DFT results

SevenNet-l3i5 (machine-learned potential) run on CCr2N (P-6m2), [0001] axis strained uniaxially by -4.5% finished: energy relative to the unstrained cell = 21.00 meV/atom, uniaxial stress, positive in tension = -7.595 GPa
DFT (PBEsol) run on rock-salt FK (remark: doubtful) finished: hole mass (harmonic mean over directions) = 2.660 m_e
DFT (PBE) run on H2KLiTe2 (Pm), +1.6% axial strain along [001] at fixed cross-section finished: calculated smallest direct gap = 2.323 eV
DFT-LDA run on MoWS4, sheet finished: ionization potential = 6.05 eV
PET-OMAD-S+D3(BJ) (machine-learned potential) run on Cl2Zn (R-3m) finished: volume = 19.9 Å³ per atom [experiment: Cl2Zn (P21/c): volume 25.33 Å³/atom (diffraction)]
DFT (PBEsol) run on SSeZn2 (P-4m2), +3% equibiaxial strain in (100) finished: volume = 21.6 Å³ per atom
WC run on FeNi3 (Pmmm) finished: volume = 10.7 Å³ per atom [experiment: FeNi3 (Pm-3m): volume 11.14 Å³/atom (diffraction)]
PBE+D3(BJ) run on InTe (P-6m2) finished: volume = 35.2 Å³ per atom [experiment: InTe (Fm-3m): volume 29.22 Å³/atom (diffraction)]